compound; space group; case; method; result; experiment
BrPSc₂; P4/mmm, No. 123; at 4 GPa; RPBE; calculated energy band gap 0.0 eV; -
Al₂GaSb₃; Cc, No. 9; -; PBEsol; volume 29 Å^3/atom; -
high quartz (O₂Si); -; -; PBE; volume 14 Å^3/atom; volume = 13.23 Å³/atom (diffraction)
SnGeO2; P4/nmm; -1.5% biaxial strain in the (001) plane; HSE06@PBE; calculated energy band gap 1.6 eV; -